formula & symmetry & system & theory & remark & result & experiment \\
\hline
CdSnMgO$_{3}$ & P4mm, #99 & under 2 GPa pressure & DFT-r2SCAN & - & reciprocal of the direction-averaged inverse hole effective mass 0.641 mₑ & - \\
Fe$_{3}$CoPd$_{4}$Ni$_{4}$ & Pmm2, #25 & +1.6% (001) biaxial strain & DFT-PBEsol & - & lattice parameter along the a axis 3.681 angstrom; lattice parameter b 3.690 angstrom; unit-cell parameter c 10.90 angstrom; crystallographic density D$_{x}$ 9.951 g cm⁻³; average nearest-neighbour interatomic distance 2.555 angstrom; shortest Co–neighbor distance in the first coordination shell 2.544 angstrom & - \\
AlCd$_{2}$InO$_{5}$ & P6$_{3}$/mmc, #194 & - & DFT (LDA) & - & calculated min. direct gap 0.212 eV & - \\
Al4TeSe2S & P3 & -1% biaxial strain in the (0001) plane & HSE06@PBE & - & calculated min. direct gap 1.866 eV & - \\
hcp Ag & - & hcp (A3) input geometry & DFT-r2SCAN & doubtful: it includes the strain energy of another functional's geometry & energy relative to the face-centred cubic (fcc) structure 4.68 meV per atom & - \\
Ga$_{5}$Al$_{3}$Se$_{8}$ & P3m1, #156 & +2% (0001) biaxial strain & HSE06@PBE & - & calculated electronic band gap 1.5 eV & - \\
KLaTi$_{2}$O$_{6}$ & Amm2, #38 & - & DFT-PBEsol & - & V/N 12 Å^3/atom & - \\
α-BeCl2 & Ibam & +3.6% biaxial strain in the (001) plane & HSE03 & - & calculated electronic band gap 7.7 eV & - \\
TiSiO4 & Pmma & +1.5% biaxial strain in the (001) plane & DFT-PBE & - & maximum first-shell bond length around silicon 1.639 angstrom; out-of-plane strain normal to (001) -2.186 % & - \\
Na$_{2}$CdSe$_{2}$ & Ibam, #72 & - & PET-OMat-S+D3(BJ) (machine-learned potential) & without LO-TO splitting & highest optical phonon frequency at Γ 204 1/cm & - \\
Ag9InSnSb & P4mm & +0.8% uniaxial strain along [110] & DFT-PBEsol & - & D(E) averaged from about 0.4 eV below to about 0.4 eV above E$_{F}$ 0.310 states/eV per atom & - \\
InGaN$_{2}$ & Cm, #8 & +3% uniaxial deformation along [001], cell otherwise fixed & DFT-PBEsol & - & calculated min. direct gap 0.371 eV & In0.5Ga0.5N (alloy, wurtzite, P63mc): band gap 1.75 eV (film, 295 K, optical absorption) \\
Al$_{6}$As$_{2}$PSb$_{3}$ & Cm, #8 & - & HSE06@PBE & - & calculated min. direct gap 1.092 eV & - \\
Cs$_{4}$ClBr$_{3}$ & Cmmm, #65 & -0.5% (001) biaxial strain & HSE06@PBE & - & calculated electronic band gap 5.5 eV & - \\
HfTi$_{2}$IrSi$_{4}$ & Pm, #6 & - & SCAN & - & D(E) averaged from about 0.2 eV below to about 0.2 eV above E$_{F}$ 0.460 states/eV per atom & - \\
SrCaRu$_{2}$O$_{6}$ & Imm2, #44 & -1% axial strain in the [100] direction & DFT-PBEsol & - & V/N 12 Å^3/atom & - \\
Mg$_{3}$ZnO$_{4}$ & R$\bar{3}$m, #166 & - & PBE0 & - & calculated electronic band gap 6.2 eV & - \\
MnFe$_{3}$Ni$_{4}$ & P2/m, #10 & -1.5% (001) biaxial strain & CHGNet 0.3.0 (machine-learned potential) & - & strain energy per atom 2.923 meV per atom; ⟨σ$_{∥}$⟩ (tension positive) -2.885 GPa & - \\
Yb2SO & P4/mmm & - & DFT-r2SCAN & - & V/N 18 Å^3/atom & - \\
SnSi$_{4}$C$_{5}$ & I$\bar{4}$m2, #119 & -0.75% (001) biaxial strain & DFT-PBE & - & lowest optical phonon frequency at Γ (imaginary shown as negative) 138.2 1/cm & - \\
Y$_{2}$ScAlN$_{4}$ & Pmm2, #25 & - & DFT (LDA) & - & reciprocal of the direction-averaged inverse hole effective mass 0.365 mₑ & - \\
MgZnO$_{2}$ & P3m1, #156 & -3% (10$\bar{1}$0) biaxial strain & DFT-r2SCAN & - & lowest optical phonon frequency at Γ (imaginary shown as negative) 83.29 1/cm; average electronic part of the relative permittivity 3.691; zero-frequency electronic refractive index (directional average) 1.921 & - \\
Au4Cu2Pd3Sb3 & P3m1 & - & DFT (LDA) & doubtful: it includes the strain energy of another functional's geometry & ΔH$_{f}$ 0.2 eV atom⁻¹ & - \\
Ni$_{8}$GeSi$_{7}$ & Pm, #6 & +3.6% axial strain in the [001] direction & DFT (LDA) & doubtful: it includes the strain energy of another functional's geometry & strain energy per atom 12.68 meV per atom & - \\
2H-BaMnO$_{3}$ & P6$_{3}$/mmc, #194 & - & DFT-PBE & not the ground state & V/N 14 Å^3/atom & volume 13.54 Å³/atom (diffraction) \\
AuAg$_{2}$In$_{3}$ & Amm2, #38 & - & PET-OMat-S (machine-learned potential) & - & V/N 21 Å^3/atom & - \\
Fe$_{7}$Ru & P$\bar{6}$m2, #187 & under 8 GPa pressure & DFT-PBEsol & doubtful & D(E) averaged from about 0.2 eV below to about 0.2 eV above E$_{F}$ 1.070 states/eV per atom & - \\
Ti$_{5}$Al$_{2}$C$_{3}$ MAX phase & - & -2% (0001) biaxial strain & DFT-PBE & - & D(E) averaged from about 0.2 eV below to about 0.2 eV above E$_{F}$ 0.352 states/eV per atom; strain energy per atom 12.89 meV per atom; ⟨σ$_{∥}$⟩ (tension positive) -7.943 GPa & - \\
BaRuO$_{2}$S & P4/mmm, #123 & - & DFT-PBEsol & - & D(E) averaged from about 0.2 eV below to about 0.2 eV above E$_{F}$ 0.755 states/eV per atom; spin polarisation in the vicinity of the Fermi level 9.50 % & - \\
BaAlSi & P$\bar{6}$m2, #187 & (0001) biaxial strain, ε$_{∥}$ = -1.5%, ε$_{⊥}$ = 0 & PET-OMAD-S (machine-learned potential) & without LO-TO splitting & highest optical phonon frequency at Γ 431 1/cm & - \\
Lu$_{4}$Ti$_{3}$O$_{12}$ & R$\bar{3}$, #148 & - & DFT-PBEsol & - & V/N 11 Å^3/atom & - \\
InGa$_{4}$YN$_{6}$ & Cm, #8 & - & DFT-PBEsol & - & V/N 13 Å^3/atom & - \\